DFT results

Q: What does DFT-PBEsol give for Al3GaSb4 (Cc)?
A: The V/N is 29.2 Å³ per atom.

Q: What does PET-OMat-S (machine-learned potential) give for SiSn (P63mc)?
A: The V/N is 28.0 Å³ per atom.

Task: estimate the DFT (r2SCAN) result for KSrCO3F (P-6m2).
Answer: V/N 16.1 Å³ per atom
When KSrCO3F (P-6m2) is measured, the volume is 16.07 Å³/atom (293 K, diffraction).

Task: estimate the PBE+D3(BJ) result for CaAgAs (P-62m) (-1.6% biaxial strain in the (0001) plane).
Answer: V/N 20.4 Å³ per atom
Measurements on unstrained CaAgAs (P-62m) find a volume of 21.32 Å³/atom (diffraction).

Task: estimate the DFT (LDA) result for MoSi4Ti2Zr (Pm) (+3.6% uniaxial strain along [100]).
Answer: V/N 14.9 Å³ per atom

Task: estimate the MACE-MPA-0 (machine-learned potential) result for B5PSm (P4mm).
Answer: V/N 11.9 Å³ per atom

Q: What does SevenNet-l3i5 (machine-learned potential) give for B2 AlRu (Pm-3m) (-2% uniaxial strain along [111])?
A: The V/N is 13.5 Å³ per atom.
In the lab, unstrained AlRu (Pm-3m) shows a volume of 13.39 Å³/atom (diffraction).

Q: What does DFT (r2SCAN) give for CMoN3TaV2 (P3m1) (+2.4% biaxial strain in the (0001) plane)?
A: The V/N is 10.0 Å³ per atom.

Q: What does DFT-PBE give for PbCdSeTe (Amm2) (at 4 GPa)?
A: The V/N is 28.3 Å³ per atom.

Q: What does DFT-PBEsol give for GeSc2Se2Te2 (Imm2)?
A: The V/N is 25.3 Å³ per atom.

Task: estimate the DFT-PBEsol result for As3Ca5H (P63/mcm) (+2% biaxial strain in the (0001) plane).
Answer: V/N 22.8 Å³ per atom

Task: estimate the MACE-MPA-0 (machine-learned potential) result for AlGa7P6Sb2 (Pm) (-1% biaxial strain in the (001) plane).
Answer: V/N 22.8 Å³ per atom

Task: estimate the PBE+D3(BJ) result for AlAsBiIn (Pmm2).
Answer: V/N 30.1 Å³ per atom

Task: estimate the SevenNet-0 (machine-learned potential) result for fcc calcium.
Answer: V/N 42.2 Å³ per atom
Experiment gives Ca (Fm-3m) a volume of 43.93 Å³/atom (298 K, diffraction).

Q: What does DFT-PBEsol give for FePt2Pd (P4/mmm)?
A: The V/N is 14.2 Å³ per atom.

Task: estimate the MACE-MPA-0 (machine-learned potential) result for α-alumina (R-3c).
Answer: V/N 8.7 Å³ per atom
In experiments on Al2O3 (R-3c), the volume is 8.47 Å³/atom (diffraction).